Calculated properties

According to MACE-MPA-0 (machine-learned potential), V2SeS (P-6m2) (remark: not the ground state; doubtful: it relaxed to a cell whose proportions differ from the given one's by over 8%) has a bulk modulus K of 85 GPa. According to PET-MAD-S 1.6 (machine-learned potential), tetragonal NbHfC₂ (P4/mmm) has a bulk modulus K of 252 GPa. At the Stillinger-Weber (force field) level, trigonal Zn₄SSe₂Te (P3m1) shows a bulk modulus K of 85 GPa. According to DFT-PBE, trigonal B₂NP (P3m1) has a bulk modulus K of 214 GPa. According to PET-OMAD-S (machine-learned potential), orthorhombic Al₂GaNSb₂ (Imm2) has a bulk modulus K of 69 GPa. At the PET-OMat-S (machine-learned potential) level, Ta2Al3 (P4/m) (on the lattice of Ta2Ga3) shows a bulk modulus K of 141 GPa. According to PET-OMat-S (machine-learned potential), tetragonal ReCr₃ (P4/mmm) has a bulk modulus K of 252 GPa. At the PET-MAD-S 1.6 (machine-learned potential) level, CSi7 (I-42m) shows a bulk modulus K of 107 GPa. According to r²SCAN+rVV10, tetragonal CdPbS₂ (P4/mmm) has a bulk modulus K of 68 GPa. At the DFT-PBE level, orthorhombic In₂YN₃ (Immm) shows a bulk modulus K of 155 GPa. At the PET-OMat-S (machine-learned potential) level, trigonal BAlAsN (P3m1) shows a bulk modulus K of 137 GPa. At the MACE-MPA-0 (machine-learned potential) level, trigonal GaIn₃Sb₂As₂ (P3m1) shows a bulk modulus K of 45 GPa. According to PBE+D3(BJ), ZnSiN2 (R3m) has a bulk modulus K of 180 GPa. At the CHGNet 0.3.0+D3(BJ) (machine-learned potential) level, triclinic V₄BiLiO₁₂ (P1̄) shows a bulk modulus K of 65 GPa. At the MACE-MPA-0 (machine-learned potential) level, monoclinic Ir₄GeSi₃ (Pm) shows a bulk modulus K of 191 GPa. According to DFT-PBEsol, rock-salt PbSe (Fm-3m) has a bulk modulus K of 52 GPa. Measurements on it find a bulk modulus of 47.7 GPa (cubic, from single-crystal elastic constants). According to SevenNet-l3i5 (machine-learned potential), trigonal In₄P₃As (P3m1) has a bulk modulus K of 55 GPa. At the MACE-MPA-0 (machine-learned potential) level, monoclinic Ti₂GeO₆ (C2) shows a bulk modulus K of 19 GPa. According to DFT-PBE, cubic LaAlO3 (Pm-3m) has a bulk modulus K of 193 GPa. As measured, LaAlO3 (rhombohedral perovskite, R-3c) has a bulk modulus of 177 GPa (XRD). According to PET-OMat-S (machine-learned potential), AlVS4 (I-4) has a bulk modulus K of 14 GPa. According to GFN1-xTB (tight binding), orthorhombic AlGa₂In₂N₅ (Imm2) has a bulk modulus K of 90 GPa. At the PBE+D3(BJ) level, cinnabar-type HgSe shows a bulk modulus K of 29 GPa. In the lab, HgSe (F-43m) shows a bulk modulus of 50 GPa. At the SevenNet-0+D3(BJ) (machine-learned potential) level, trigonal ZnCdHgTe₃ (P3m1) shows a bulk modulus K of 42 GPa. According to MACE-MPA-0+D3(BJ) (machine-learned potential), half-Heusler TiNiGe (F-43m) has a bulk modulus K of 149 GPa. At the DFT (LDA) level, rhombohedral Na₂ClBr (R3̄m) shows a bulk modulus K of 29 GPa. According to DFT-r2SCAN, Ga4Sb3P (P-43m) has a bulk modulus K of 61 GPa. According to SevenNet-0 (machine-learned potential), monoclinic TaZrSi₄ (C2/m) has a bulk modulus K of 148 GPa. According to DFT-r2SCAN, rhombohedral Al₂AsSb (R3m) has a bulk modulus K of 64 GPa. According to DFT-r2SCAN, HfNbN2 (P4/mmm) has a bulk modulus K of 303 GPa. At the DFT-PBE level, orthorhombic Sn₃PbO₈ (Cmmm) shows a bulk modulus K of 153 GPa. At the DFT-PBE level, cubic GaLiF₄ (P4̄3m) shows a bulk modulus K of 40 GPa. At the PET-OMat-S (machine-learned potential) level, tetragonal PtVSr₂O₆ (P4/mmm) shows a bulk modulus K of 165 GPa.